Calculated properties

1. Ga$_4$In$_2$AsPSb$_4$ (No. 8): DFT (PBEsol) V/N 28.1 Å^3/atom
2. HfZrMn3Ge4 (Fmm2): DFT (PBEsol) V/N 14.9 Å^3/atom
3. ScHSSe (No. 36), +3% (010) biaxial strain: r2SCAN+rVV10 V/N 22.5 Å^3/atom
4. Ca4SiGeO8 (Cmmm): HSE06 hybrid DFT V/N 11.1 Å^3/atom
5. NiCo (No. 51), at 20 GPa: PET-OMat-S (machine-learned potential) V/N 9.8 Å^3/atom
6. C4 Hf2 Nb1 W1 (C2/m, monoclinic): DFT (PBEsol) V/N 11.3 Å^3/atom
7. AuBaP (No. 187), uniaxial strain ε = +1% along [0001]: DFT-LDA V/N 24.6 Å^3/atom
8. PtDySb (No. 119), at 6 GPa: DFT (PBEsol) V/N 22.2 Å^3/atom
9. Pt$_4$Ru$_5$ (No. 139), uniaxial strain ε = +1% along [110]: HSE06 hybrid DFT V/N 14.1 Å^3/atom
10. argutite (GeO$_2$): rigid-ion Morse (force field) V/N 9.4 Å^3/atom; vs experiment: volume 9.26 Å³/atom (diffraction)
11. UNaS$_4$ (No. 166): SevenNet-l3i5 (machine-learned potential) V/N 22.9 Å^3/atom
12. Hf2In2C (R-3m), -1.5% biaxial strain in the (0001) plane: HSE06 hybrid DFT V/N 19.0 Å^3/atom
13. SnMg$_2$Te$_4$ (No. 121): WC V/N 34.3 Å^3/atom
14. Ti$_4$K$_2$O$_9$ (No. 12), uniaxial strain ε = -2.4% along [010]: r2SCAN meta-GGA V/N 13.2 Å^3/atom
15. CoRhH6 (R-3): DFT (PBEsol) V/N 5.8 Å^3/atom
16. K2AlH5 (P4/mmm): r2SCAN meta-GGA V/N 15.3 Å^3/atom